{"formula": "Np3Na5O12", "sg": "P-62m, No. 189", "xc": "r²SCAN+U", "dNN(Np–O) [angstrom]": 1.87, "dNN(Na–O) [angstrom]": 2.31}
{"formula": "Nb2SrNaO6F", "sg": "I-4m2, No. 119", "xc": "r²SCAN shifted to the HSE06 gap", "direct optical absorption onset E_onset at 1 μm⁻¹ [eV]": 4.19, "calculated optical absorption onset relative to Eg [eV]": 0.82, "direct optical absorption onset E_onset at 10 μm⁻¹ [eV]": 4.38, "589 nm absorption coefficient due to k-conserving transitions [per μm]": 0.00, "ideal solar conversion efficiency of a 0.5 micron thick PV cell without phonon-assisted absorption [%]": 0.0}
{"formula": "Ag2Rb2CsCl7", "sg": "I4/mmm, No. 139", "xc": "r²SCAN+rVV10", "mean Cs Bader volume [Å³]": 33.8, "mean Rb Bader volume [Å³]": 28.6, "mean Ag Bader volume [Å³]": 15.6, "mean Cl Bader volume [Å³]": 29.8}
{"formula": "Mg6AgGa", "sg": "I4/mmm", "xc": "r2SCAN meta-GGA", "ε′(633 nm)": -33, "ε2 at 633 nm": 16}
{"formula": "dititanium carbide", "sg": "Fd-3m, No. 227", "xc": "r2SCAN meta-GGA", "Ti 3d PDOS at EF (states/eV/Ti atom)": 0.48, "C 2p PDOS at EF (states/eV/C atom)": 0.071}
{"formula": "SnCs2P2", "sg": "Ibam, No. 72", "xc": "r²SCAN+rVV10 shifted to the HSE06 gap", "real part of the refractive index for E ∥ a at 589 nm": 2.55, "b-axis refractive index at 589 nm": 2.58, "refractive index along the c axis at 589 nm": 2.90}
{"formula": "In2PtI8", "sg": "C2/m, No. 12", "xc": "r²SCAN+rVV10", "enthalpy of formation [eV atom⁻¹]": -0.44}
{"formula": "PuZnBa2S5", "sg": "Cmc2_1, No. 36", "xc": "r²SCAN+rVV10", "magnetization M [μB per atom]": 0.44}
{"formula": "Cu2Ni4Fe", "sg": "C2/m, No. 12", "xc": "r2SCAN meta-GGA", "ρλ figure of merit along the worst transport axis [×10⁻¹⁶ Ω m²]": 10.0, "transport spin polarization [%]": 70}
{"formula": "Sc3O3N", "sg": "P2_1/m, No. 11", "xc": "r2SCAN meta-GGA", "enthalpy of formation [eV atom⁻¹]": -3.29}
{"formula": "ScCoSr2AsO3", "sg": "P4/nmm, No. 129", "xc": "r2SCAN meta-GGA", "magnetization [T]": 0.054, "spin polarization P at the Fermi energy [%]": 35}
{"formula": "β-manganese(II) pyrovanadate", "xc": "GW (G₀W₀@r²SCAN)", "calculated Eg (direct) [eV]": 2.01, "calculated band gap including spin-orbit coupling [eV]": 1.95, "energy separation between the spin-up and spin-down valence band maxima [eV]": 2.30, "separation of the spin-resolved conduction band edges Ec↑ and Ec↓ [eV]": 0.33, "quasiparticle weight at the valence band maximum": 0.67, "quasiparticle renormalization factor Z at the CBM": 0.67, "experimental value": "band gap = 1.75 eV (beta, monoclinic thortveitite-like, powder, UV-vis diffuse reflectance); Mn2V2O7 (phase not stated): smallest direct gap = 1.75 eV (film, optical direct transition)"}